First-principles data

1. triclinic Mg4ZrN4 in P-1: r²SCAN 45 component of the elastic stiffness tensor in Voigt notation 22.4 GPa, 46 component of the elastic stiffness tensor in Voigt notation 5.0 GPa, 56 component of the elastic stiffness tensor in Voigt notation 0.0 GPa
2. triclinic V3Mo(PO4)6 in P1: r2SCAN+U 45 component of the elastic stiffness tensor in Voigt notation 5.4 GPa, 46 component of the elastic stiffness tensor in Voigt notation 11.8 GPa, 56 component of the elastic stiffness tensor in Voigt notation 10.4 GPa
3. orthorhombic ordered MnAs0.75P0.25 in Pmm2: r²SCAN 11 component of the elastic stiffness tensor in Voigt notation 129 GPa, 12 component of the elastic stiffness tensor in Voigt notation 38.0 GPa, 13 component of the elastic stiffness tensor in Voigt notation 55.7 GPa, 22 component of the elastic stiffness tensor in Voigt notation 120 GPa, 23 component of the elastic stiffness tensor in Voigt notation 37.2 GPa, 33 component of the elastic stiffness tensor in Voigt notation 128 GPa
4. Tl2Te3O7 in P-1: r²SCAN 45 component of the elastic stiffness tensor in Voigt notation -2.2 GPa, 46 component of the elastic stiffness tensor in Voigt notation -0.8 GPa, 56 component of the elastic stiffness tensor in Voigt notation 4.8 GPa
5. monoclinic FeGaF5 in C2/m: r2SCAN+U 46 component of the elastic stiffness tensor in Voigt notation -3.2 GPa
6. orthorhombic PbCdO3 in Pnma: r²SCAN 11 component of the elastic stiffness tensor in Voigt notation 255 GPa, 12 component of the elastic stiffness tensor in Voigt notation 105 GPa, 13 component of the elastic stiffness tensor in Voigt notation 127 GPa, 22 component of the elastic stiffness tensor in Voigt notation 205 GPa, 23 component of the elastic stiffness tensor in Voigt notation 98.3 GPa, 33 component of the elastic stiffness tensor in Voigt notation 208 GPa
7. tetragonal Hf4IrAu in P4/mmm: r²SCAN 11 component of the elastic stiffness tensor in Voigt notation 227 GPa, 12 component of the elastic stiffness tensor in Voigt notation 125 GPa, 13 component of the elastic stiffness tensor in Voigt notation 130 GPa, 33 component of the elastic stiffness tensor in Voigt notation 194 GPa, 44 component of the elastic stiffness tensor in Voigt notation 90.2 GPa, 66 component of the elastic stiffness tensor in Voigt notation 66.0 GPa
8. triclinic MgZnNiMnTi4O12 in P1: r2SCAN+U 24 component of the elastic stiffness tensor in Voigt notation 8.3 GPa, 25 component of the elastic stiffness tensor in Voigt notation 1.4 GPa, 26 component of the elastic stiffness tensor in Voigt notation -0.5 GPa, 34 component of the elastic stiffness tensor in Voigt notation -17.4 GPa, 35 component of the elastic stiffness tensor in Voigt notation -2.3 GPa, 36 component of the elastic stiffness tensor in Voigt notation -1.5 GPa
9. monoclinic Mg3In4Sn in C2/m: r²SCAN 46 component of the elastic stiffness tensor in Voigt notation -1.3 GPa
10. cubic MgTe in F-43m: r2SCAN+rVV10 11 component of the elastic stiffness tensor in Voigt notation 48.8 GPa, 12 component of the elastic stiffness tensor in Voigt notation 33.3 GPa, 44 component of the elastic stiffness tensor in Voigt notation 18.8 GPa
11. orthorhombic Ca6In5Ga in Cmmm: r²SCAN 11 component of the elastic stiffness tensor in Voigt notation 82.9 GPa, 12 component of the elastic stiffness tensor in Voigt notation 2.4 GPa, 13 component of the elastic stiffness tensor in Voigt notation 30.8 GPa, 22 component of the elastic stiffness tensor in Voigt notation 83.6 GPa, 23 component of the elastic stiffness tensor in Voigt notation 30.4 GPa, 33 component of the elastic stiffness tensor in Voigt notation 54.2 GPa
12. monoclinic C14H6CaCuN2O8 in P21/c: r2SCAN+rVV10 44 component of the elastic stiffness tensor in Voigt notation 5.2 GPa, 55 component of the elastic stiffness tensor in Voigt notation 17.3 GPa, 66 component of the elastic stiffness tensor in Voigt notation 16.2 GPa, 15 component of the elastic stiffness tensor in Voigt notation -8.8 GPa, 25 component of the elastic stiffness tensor in Voigt notation -4.1 GPa, 35 component of the elastic stiffness tensor in Voigt notation -8.1 GPa
13. cubic La2NiGa6 in Fm-3m: r²SCAN 11 component of the elastic stiffness tensor in Voigt notation 156 GPa, 12 component of the elastic stiffness tensor in Voigt notation 44.8 GPa, 44 component of the elastic stiffness tensor in Voigt notation 35.2 GPa
14. monoclinic ordered Mg0.5Hg0.5Se in Cm: r2SCAN+rVV10 11 component of the elastic stiffness tensor in Voigt notation 79.7 GPa, 12 component of the elastic stiffness tensor in Voigt notation 35.5 GPa, 13 component of the elastic stiffness tensor in Voigt notation 38.8 GPa, 22 component of the elastic stiffness tensor in Voigt notation 77.4 GPa, 23 component of the elastic stiffness tensor in Voigt notation 43.8 GPa, 33 component of the elastic stiffness tensor in Voigt notation 68.3 GPa
15. tetragonal ordered Hf0.5Zr0.5Ir3 in P4/mmm: r²SCAN 11 component of the elastic stiffness tensor in Voigt notation 555 GPa, 12 component of the elastic stiffness tensor in Voigt notation 115 GPa, 13 component of the elastic stiffness tensor in Voigt notation 219 GPa, 33 component of the elastic stiffness tensor in Voigt notation 449 GPa, 44 component of the elastic stiffness tensor in Voigt notation 219 GPa, 66 component of the elastic stiffness tensor in Voigt notation 113 GPa
16. monoclinic Ag2MgPdF6 in C2/m: r²SCAN (remark: elastically unstable) 46 component of the elastic stiffness tensor in Voigt notation -2.9 GPa
17. monoclinic CaAuScSe3 in P21/m: r²SCAN 44 component of the elastic stiffness tensor in Voigt notation 27.6 GPa, 55 component of the elastic stiffness tensor in Voigt notation 18.0 GPa, 66 component of the elastic stiffness tensor in Voigt notation 38.4 GPa, 15 component of the elastic stiffness tensor in Voigt notation -2.8 GPa, 25 component of the elastic stiffness tensor in Voigt notation 6.0 GPa, 35 component of the elastic stiffness tensor in Voigt notation 7.6 GPa
18. rock-salt EuS in Fm-3m: r2SCAN+rVV10 11 component of the elastic stiffness tensor in Voigt notation 152 GPa, 12 component of the elastic stiffness tensor in Voigt notation 9.7 GPa, 44 component of the elastic stiffness tensor in Voigt notation 29.9 GPa; vs experiment: C11 = 131 GPa (cubic, 77 K), C12 = 11 GPa (ultrasonic velocity), C44 = 27 GPa (ultrasonic velocity)
19. monoclinic BaVO2(AsO4) in P21/c: r²SCAN 44 component of the elastic stiffness tensor in Voigt notation 36.8 GPa, 55 component of the elastic stiffness tensor in Voigt notation 36.5 GPa, 66 component of the elastic stiffness tensor in Voigt notation 28.0 GPa, 15 component of the elastic stiffness tensor in Voigt notation 2.7 GPa, 25 component of the elastic stiffness tensor in Voigt notation 0.9 GPa, 35 component of the elastic stiffness tensor in Voigt notation 0.7 GPa
20. trigonal LaBiO2S in P3m1: r²SCAN 11 component of the elastic stiffness tensor in Voigt notation 155 GPa, 12 component of the elastic stiffness tensor in Voigt notation 76.5 GPa, 13 component of the elastic stiffness tensor in Voigt notation 77.0 GPa, 33 component of the elastic stiffness tensor in Voigt notation 162 GPa, 44 component of the elastic stiffness tensor in Voigt notation 50.0 GPa, 14 component of the elastic stiffness tensor in Voigt notation -4.7 GPa
21. Y12Al7Ge in I4/mcm: r²SCAN 11 component of the elastic stiffness tensor in Voigt notation 119 GPa, 12 component of the elastic stiffness tensor in Voigt notation 29.3 GPa, 13 component of the elastic stiffness tensor in Voigt notation 34.6 GPa, 33 component of the elastic stiffness tensor in Voigt notation 120 GPa, 44 component of the elastic stiffness tensor in Voigt notation 42.9 GPa, 66 component of the elastic stiffness tensor in Voigt notation 38.8 GPa
22. SrBOF3 in P21/c: r²SCAN 11 component of the elastic stiffness tensor in Voigt notation 84.6 GPa, 12 component of the elastic stiffness tensor in Voigt notation 21.8 GPa, 13 component of the elastic stiffness tensor in Voigt notation 39.1 GPa, 22 component of the elastic stiffness tensor in Voigt notation 70.8 GPa, 23 component of the elastic stiffness tensor in Voigt notation 58.2 GPa, 33 component of the elastic stiffness tensor in Voigt notation 188 GPa
23. triclinic CuIn2Se3S in P1: r2SCAN+rVV10 11 component of the elastic stiffness tensor in Voigt notation 49.3 GPa, 12 component of the elastic stiffness tensor in Voigt notation 36.8 GPa, 13 component of the elastic stiffness tensor in Voigt notation 32.7 GPa, 22 component of the elastic stiffness tensor in Voigt notation 50.5 GPa, 23 component of the elastic stiffness tensor in Voigt notation 33.5 GPa, 33 component of the elastic stiffness tensor in Voigt notation 50.8 GPa
24. HfZr2Ir2In3 in Amm2: r²SCAN 44 component of the elastic stiffness tensor in Voigt notation 57.6 GPa, 55 component of the elastic stiffness tensor in Voigt notation 79.8 GPa, 66 component of the elastic stiffness tensor in Voigt notation 83.4 GPa
25. orthorhombic CaAg2SiSe4 in I222: r2SCAN+rVV10 44 component of the elastic stiffness tensor in Voigt notation 10.9 GPa, 55 component of the elastic stiffness tensor in Voigt notation 13.1 GPa, 66 component of the elastic stiffness tensor in Voigt notation 12.5 GPa
26. orthorhombic Na2S·5H2O in Cmcm: r2SCAN+rVV10 44 component of the elastic stiffness tensor in Voigt notation 11.3 GPa, 55 component of the elastic stiffness tensor in Voigt notation 16.9 GPa, 66 component of the elastic stiffness tensor in Voigt notation 6.2 GPa
27. monoclinic Ti6ON5 in C2/m: r²SCAN 46 component of the elastic stiffness tensor in Voigt notation 26.4 GPa
28. La2NiCu3 in Pmm2: r²SCAN 44 component of the elastic stiffness tensor in Voigt notation 5.4 GPa, 55 component of the elastic stiffness tensor in Voigt notation 16.2 GPa, 66 component of the elastic stiffness tensor in Voigt notation 16.7 GPa
29. rhombohedral MgZr2N in R-3m: r²SCAN 11 component of the elastic stiffness tensor in Voigt notation 208 GPa, 12 component of the elastic stiffness tensor in Voigt notation 23.6 GPa, 13 component of the elastic stiffness tensor in Voigt notation 61.7 GPa, 33 component of the elastic stiffness tensor in Voigt notation 167 GPa, 44 component of the elastic stiffness tensor in Voigt notation 30.5 GPa, 14 component of the elastic stiffness tensor in Voigt notation 40.8 GPa
30. Na3B7O12 in P-1: r²SCAN 45 component of the elastic stiffness tensor in Voigt notation -3.6 GPa, 46 component of the elastic stiffness tensor in Voigt notation -0.5 GPa, 56 component of the elastic stiffness tensor in Voigt notation -7.6 GPa
31. cubic RuRhGaGe in F-43m: r²SCAN 11 component of the elastic stiffness tensor in Voigt notation 363 GPa, 12 component of the elastic stiffness tensor in Voigt notation 146 GPa, 44 component of the elastic stiffness tensor in Voigt notation 51.5 GPa
32. monoclinic Zn2(O2)(SeO4)2 in P21/c: r²SCAN 11 component of the elastic stiffness tensor in Voigt notation 46.6 GPa, 12 component of the elastic stiffness tensor in Voigt notation 19.4 GPa, 13 component of the elastic stiffness tensor in Voigt notation 9.9 GPa, 22 component of the elastic stiffness tensor in Voigt notation 36.3 GPa, 23 component of the elastic stiffness tensor in Voigt notation 13.6 GPa, 33 component of the elastic stiffness tensor in Voigt notation 36.7 GPa